First-principles data

1. zincblende Sn$_{0.5}$Ge$_{0.5}$, +1.6% biaxial strain in the (001) plane: DFT-PBEsol average volume per atom 29.0 Å^3/atom
2. Nb$_2$C [P$\bar{3}$m1]: DFT-r2SCAN product of resistivity and electron mean free path along the c direction 22.96 10⁻¹⁶ Ω m²
3. AlB2-type VB$_2$: MACE-MPA-0 (machine-learned potential) formation enthalpy -0.74 eV/atom; vs measured: formation enthalpy -48.7 kcal/mol (298 K)
4. Hf$_2$Ni [I4/mcm]: DFT-r2SCAN average volume per atom 17.7 Å^3/atom; vs measured: volume 17.95 Å³/atom (diffraction)
5. MgZnO2 [Cm]: DFT-PBEsol formation enthalpy -2.10 eV/atom
6. SrAl4 [I4/mmm]: DFT-r2SCAN lowest zone-centre optic mode frequency (negative when imaginary) 70.01 cm-1, ρ$_{ab}$ (phonon-limited, 300 K) 16.71 μΩ-cm, phonon-limited resistivity along the c axis at 300 K 60.48 μΩ-cm, electron-phonon coupling strength λ 0.358, electron mean free path λ (300 K) 10.88 nm
7. B32 LiAl, at 5 GPa: DFT-PBEsol average volume per atom 14.5 Å^3/atom
8. c-BP, -1% uniaxial strain along [111]: HSE06@PBE calculated minimum direct band gap 4.204 eV; vs measured: BP (F-43m): smallest direct gap 4.25 eV (film, photo- and electroreflectance)
9. ZnCu$_2$Ge [Fm$\bar{3}$m]: PET-OMat-S (machine-learned potential) average volume per atom 13.9 Å^3/atom
10. BaMg$_4$ [I4/mmm]: RPBE formation enthalpy 0.01 eV/atom
11. BaSb$_2$O$_6$ [P$\bar{3}$1m]: DFT (LDA) average volume per atom 15.7 Å^3/atom; vs measured: volume 15.59 Å³/atom (294 K, diffraction)
12. NaInO$_2$ [R$\bar{3}$m], +1.2% biaxial strain in the (0001) plane: DFT-PBEsol bulk modulus B$_0$ 92 GPa
13. nickeline (NiAs) [P6$_3$/mmc]: DFT-r2SCAN density of electronic states g(E) within roughly 0.2 eV on either side of the Fermi level 0.476 states/eV per atom, average v$_F$ 6.526 10⁵ m/s
14. wurtzite CdSe: DFT-PBEsol formation enthalpy -0.55 eV/atom; vs measured: formation enthalpy -136 kJ/mol, or -0.705 eV/atom (hexagonal)
15. ordered Ga$_{0.5}$Al$_{0.5}$As [P3m1], +1.2% uniaxial strain along [0001]: revTPSS average volume per atom 23.1 Å^3/atom
16. SrH$_2$ [Fm$\bar{3}$m]: DFT-r2SCAN m$_h$* (harmonic average over directions) 0.382 m0